First-principles data

In experiments on Al2SiO5 (Pnnm), a = 7.799, b = 7.905, c = 5.559 Å (295 K, diffraction, on the paper's own axes) and the density is 3.09 g/cm³ (andalusite). r2SCAN gives Al2SiO5 [Pnnm] a lattice parameter a of 7.783 Å, a unit cell dimension b of 7.893 Å, a unit-cell parameter c of 5.558 Å, a density of 3.152 g/cc, an average nearest-neighbor distance of 1.701 Å and a min. Si–1NN distance of 1.620 Å.